First-principles data

| formula | space group | case | functional | remark | result | experiment |
|---|---|---|---|---|---|---|
| iron (Fe) | No. 139 | - | PBE | - | DOS near EF (about ±0.4 eV) 1.285 states/eV per atom; maximum local spin moment 1.566 Bohr magnetons | Fe (γ (fcc)): ordered moment 0.7 μB (for Fe, precipitates in fcc copper, 1.5-4.6 K, neutron diffraction) |
| NbTaSeSTe2 | No. 156 | at 4 GPa | LDA | - | DOS near EF (about ±0.4 eV) 0.767 states/eV per atom | - |
| W2Hf2CaS6 | No. 123 | - | revPBE | - | DOS near EF (about ±0.4 eV) 0.308 states/eV per atom | - |
| Ti3Zr3Hf2Si8 | No. 25 | - | SCAN | - | DOS near EF (about ±0.4 eV) 0.461 states/eV per atom | - |
| Ni5Ru3Ge2Si2 | No. 156 | - | PBE | - | DOS near EF (about ±0.4 eV) 0.627 states/eV per atom | - |
| Cd3Sn5O8 | No. 99 | - | rev-vdW-DF2 | - | DOS near EF (about ±0.4 eV) 0.236 states/eV per atom | - |
| RbOs2O6 | Fd-3m | - | LDA | - | DOS near EF (about ±0.4 eV) 0.605 states/eV per atom | - |
| V4C3Si | No. 194 | on the lattice of Nb4C3Si | PBEsol | - | DOS near EF (about ±0.4 eV) 0.833 states/eV per atom | - |
| HfZr2N3 | C2/m | -2% uniaxial strain along [001] | r2SCAN | - | DOS near EF (about ±0.4 eV) 0.309 states/eV per atom; elastic strain energy 5.583 meV/atom; uniaxial stress (tension positive) -7.486 GPa | - |
| W2Ta2Se5Te3 | No. 156 | - | optB88-vdW | doubtful: the average over energy may be far from the value at the Fermi level itself, and can even change the other way | DOS near EF (about ±0.4 eV) 0.413 states/eV per atom | - |
| MoW2NbSe8 | No. 187 | on the lattice of NbW2MoS8 | rVV10 | - | DOS near EF (about ±0.4 eV) 0.236 states/eV per atom | - |
| PtCoSSe | No. 187 | - | PBE | not the ground state; doubtful | DOS near EF (about ±0.4 eV) 0.793 states/eV per atom; maximum local spin moment 1.067 Bohr magnetons | - |
| Ni3Hf2Si4 | No. 64 | +2% biaxial strain in the (001) plane | PBEsol | - | DOS near EF (about ±0.4 eV) 0.410 states/eV per atom; elastic strain energy 10.98 meV/atom; direction-averaged in-plane stress σip (positive for tension) 6.420 GPa | - |
| SbB3N4 | No. 38 | - | LDA | - | DOS near EF (about ±0.4 eV) 0.231 states/eV per atom | - |
| SnSi3C2Ge2 | No. 156 | - | rev-vdW-DF2 | - | DOS near EF (about ±0.4 eV) 0.258 states/eV per atom | - |
| InB7P8 | No. 25 | at 1.5 GPa | LDA | - | DOS near EF (about ±0.4 eV) 0.083 states/eV per atom | - |
| lanthanum ferrite (LaFeO3) | No. 62 | - | PBEsol | - | DOS near EF (about ±0.4 eV) 0.534 states/eV per atom; degree of spin polarisation around EF -62.17 %; maximum local spin moment 2.562 Bohr magnetons | ordered moment 4.6 μB (orthorhombic perovskite, for Fe) |
| NiCoMo2P2 | No. 189 | at 3 GPa | RPBE | - | DOS near EF (about ±0.4 eV) 0.633 states/eV per atom | - |
| SnGeSi | Cm | +2.4% biaxial strain in the (100) plane, other dimensions held | optB88-vdW | - | DOS near EF (about ±0.4 eV) 0.129 states/eV per atom; elastic strain energy 11.11 meV/atom; direction-averaged in-plane stress σip (positive for tension) 2.628 GPa | - |
| Chevrel phase CaMo6S8 | - | -1.6% uniaxial strain along [0001] | rev-vdW-DF2 | doubtful | DOS near EF (about ±0.4 eV) 0.456 states/eV per atom | - |
| Ni4ZrAs2 | No. 136 | +2% biaxial strain in the (001) plane | PW91+SOC | - | DOS near EF (about ±0.4 eV) 0.754 states/eV per atom | - |
| ZrN | P-6m2 | - | PBEsol | - | DOS near EF (about ±0.4 eV) 0.596 states/eV per atom; energy per atom referenced to the NiAs-type structure 29.02 meV/atom | - |
| Ti5NbC3N3 | Cm | -1.6% uniaxial strain along [100] | r2SCAN | - | DOS near EF (about ±0.4 eV) 0.320 states/eV per atom; elastic strain energy 3.994 meV/atom; uniaxial stress (tension positive) -7.641 GPa | - |
| V4TaHf | No. 166 | - | TPSS | doubtful | DOS near EF (about ±0.4 eV) 1.459 states/eV per atom | - |
| Nb2HfN3 | No. 12 | - | r2SCAN | - | DOS near EF (about ±0.4 eV) 0.292 states/eV per atom | - |
| Sn2GePb | No. 6 | - | LAK | - | DOS near EF (about ±0.4 eV) 0.151 states/eV per atom | - |
| Sn4InCuAu2 | No. 31 | - | rSCAN | - | DOS near EF (about ±0.4 eV) 0.373 states/eV per atom | - |
| Ba2Ti2Co2As4O | I4/mmm | +1.2% biaxial strain in the (001) plane | PBE | - | DOS near EF (about ±0.4 eV) 0.668 states/eV per atom; degree of spin polarisation around EF 5.27 %; maximum local spin moment 0.614 Bohr magnetons; elastic strain energy 2.689 meV/atom; direction-averaged in-plane stress σip (positive for tension) 1.881 GPa | - |
| AlNbHfC | No. 187 | - | PBE | - | DOS near EF (about ±0.4 eV) 0.369 states/eV per atom | - |
| Zr2TaCo2Si3 | Cmc21 | +0.8% biaxial strain in the (001) plane | PBE | - | DOS near EF (about ±0.4 eV) 0.647 states/eV per atom | - |
| W3C | Pnma | - | r2SCAN | - | DOS near EF (about ±0.4 eV) 0.397 states/eV per atom | - |
| Cu8SbAs3 | No. 38 | - | SCAN | - | DOS near EF (about ±0.4 eV) 0.316 states/eV per atom | - |